{"formula": "titanium orthosilicate", "sg": "P2", "xc": "PBE+U", "volume [Å³/atom]": 16.7}
{"formula": "2H-tantalum disulphide", "xc": "r²SCAN+D3(BJ)", "volume [Å³/atom]": 19.2, "experiment": "volume 19.18 Å³/atom (diffraction)"}
{"formula": "Li2TaNbO6", "sg": "Amm2", "xc": "DFT-PBEsol", "volume [Å³/atom]": 13.9}
{"formula": "Mg2GeSiN4", "sg": "P21", "xc": "DFT-PBE", "volume [Å³/atom]": 11.4}
{"formula": "CaGe", "sg": "Cmcm", "xc": "DFT (LDA)", "volume [Å³/atom]": 23.0}
{"formula": "Hf6NbVN8", "sg": "P2/m", "xc": "DFT-PBEsol", "volume [Å³/atom]": 10.9}
{"formula": "Zn2SnGeN4", "sg": "Pc", "xc": "PET-MAD-S 1.6 (machine-learned potential)", "volume [Å³/atom]": 12.4}
{"formula": "hafnium titanate", "sg": "P2_1/c", "xc": "DFT-PBE", "volume [Å³/atom]": 11.7}
{"formula": "SnSi2Ge3", "sg": "Cm", "xc": "PET-OMat-S (machine-learned potential)", "volume [Å³/atom]": 24.3}
{"formula": "ZrScAgHg5", "sg": "Amm2", "xc": "MACE-MPA-0 (machine-learned potential)", "volume [Å³/atom]": 21.6}
{"formula": "Sn3C2Ge", "sg": "P3m1", "xc": "DFT-PBEsol", "volume [Å³/atom]": 19.6}
{"formula": "CuAg3Cl4", "sg": "P-43m", "xc": "DFT-PBE", "volume [Å³/atom]": 25.5}